Ruddlesden-Popper Ba2SnO4 [I4/mmm], Na(Sn) center, 1 out of 5 | v2-sregTM (remark: doubtful: differences from other cells or methods may come from unequal k-meshes, smearings or other settings) | maximum site-projected spin moment 0.534 μB
orthorhombic UIrSi [Pnma], He(i) (q = 0) center, 24-atom supercell | GGA-PBEsol (remark: doubtful: the result may have an error that comes from the set-up or the analysis) | maximum site-projected spin moment 1.130 μB
cubic K2MnI6 [Fm-3m] | DFT-LDA | maximum site-projected spin moment 3.359 μB
Sr4HgSn2 [R-3m], Bi substituting for Sn, 1 in 8 | MS1 | maximum site-projected spin moment 0.021 μB
monoclinic MnBeTe2 [Cm] | revTPSS (remark: not the ground state) | maximum site-projected spin moment 4.311 μB
Nb3Mo2Ru, (010) surface slab, ~14 Å slab cut parallel to {110} of the cubic parent structure, with Co occupying the outermost Ru sites | GGA-PBEsol (remark: doubtful) | maximum site-projected spin moment 0.283 μB
rhombohedral InCrO3 [R-3] | SCAN+rVV10 | maximum site-projected spin moment 2.843 μB [experiment: InCrO3 (Pnma): ordered moment = 2.5 μB (for Cr, 1.5 K, neutron powder diffraction)]
orthorhombic FeSO4 [Pnma] | GGA-PBEsol | maximum site-projected spin moment 3.428 μB [experiment: FeSO4 (orthorhombic, Cmcm): ordered moment = 4.1 μB (for Fe, 4.2 K)]
trigonal InGa2TeSe2 [P3m1], V(Ga) (q = 0) center (next to 1 In and 3 Se), 48-atom supercell | r2SCAN+D3(BJ) | maximum site-projected spin moment 0.084 μB
PbFCl-type NdSeF | TM | maximum site-projected spin moment 2.860 μB
monoclinic VAlO3 [P2_1/m] | HISS (remark: not the ground state) | maximum site-projected spin moment 1.701 μB
K2AuCoO4 [Amm2], (010) surface, 6.6 Å film | GGA-PBEsol | maximum site-projected spin moment 1.526 μB
AgFeI4 [I-4] | r²SCAN (remark: not the ground state) | maximum site-projected spin moment 3.702 μB
(110)-oriented cubic TiMnIrSn surface [F-43m], slab thickness = 4.4 Å | HSE (remark: doubtful) | maximum site-projected spin moment 4.139 μB
orthorhombic Ca2VO3 [Immm] | GGA-PBEsol | maximum site-projected spin moment 2.103 μB
cubic Fr2AgSbCl6 [Fm-3m], H(i) (q = 0) center, 30-atom supercell | HSE (remark: doubtful: two programs disagree under PBEsol) | maximum site-projected spin moment 0.832 μB